Calculated properties

Crystal; Symmetry; Case; Theory; Remark; Result; experiment
lanthanum orthotantalate; P2/c; -; TPSS; -; mh* (harmonic average over directions) 1.906 m₀; -
3C-carborundum; -; -1.5% biaxial strain in the (111) plane; GLLB-SC; -; mh* (harmonic average over directions) 0.510 m₀; unstrained SiC (3C, F-43m): hole mass 0.45 m_e
LaAgTa2O7; I-4m2; -2% uniaxial strain along [110]; PET-OMat-S (machine-learned potential); -; "strain-induced change in total energy 2.751 meV/atom; uniaxial stress (tension positive) -2.913 GPa"; -
Ta3VO10; Pm; -; LDA; -; CBM effective mass 2.17 m₀; -
sodium chromium oxide; C2/m; -; HSE; -; maximum site-projected spin moment 2.847 μB; -
PdNi3Ge4; Pm; -1% uniaxial strain along [100]; LDA; -; electronic DOS in a window of about ±0.2 eV centered on the Fermi energy 0.324 states/eV per atom; -
Zn3PbTe4; P63mc; -; GGA-PBE; -; mh* (harmonic average over directions) 0.555 m₀; -
rhombohedral barium titanium oxide; -; at 5 GPa; GGA-PBE; without LO-TO splitting; highest phonon wavenumber at q = 0 (without LO–TO splitting) 519 1/cm; BaTiO3 (R3m) at ambient pressure: highest zone-centre phonon 522 cm⁻¹ (single crystal, Raman scattering)
PtNi3GeSi3; Pm; -; GGA-PBE; doubtful: it includes the strain energy of another functional's geometry; formation energy from the elements -0.46 eV atom⁻¹; -
GeBi2Te4; -; 2D slab, +2% uniaxial strain along a shortest lattice vector; GGA-PBEsol; -; "mh* (harmonic average over directions) 0.713 m₀; strain-induced change in total energy 2.062 meV/atom; uniaxial stress (tension positive) 1.574 N/m"; -
vacancy-ordered double perovskite cesium hexabromopalladate; Fm-3m; -; GGA-PBE; -; calculated bandgap 0.67 eV; band gap 1.58 eV (single crystal, diffuse reflectance)
rhombohedral dichromium trisulfide; -; -; CHGNet 0.3.0 (machine-learned potential); -; mean atomic volume 17.5 A^3/atom; -
ZnSc2O4 spinel; -; -; LDA; -; mh* (harmonic average over directions) 0.936 m₀; -
CSi2; P-3m1; +1.5% uniaxial strain along [11-20]; SCAN; -; electronic DOS in a window of about ±0.2 eV centered on the Fermi energy 0.187 states/eV per atom; -
ordered Ge0.8Si0.2; Imma; -3% biaxial strain in the (010) plane, other dimensions held; GFN1-xTB (tight binding); -; "strain-induced change in total energy 24.40 meV/atom; mean biaxial stress (tension positive) -5.741 GPa"; -
La2ZnMo3O10; I-4m2; -; TPSS; -; net magnetic moment μ 0.09 μB/atom; -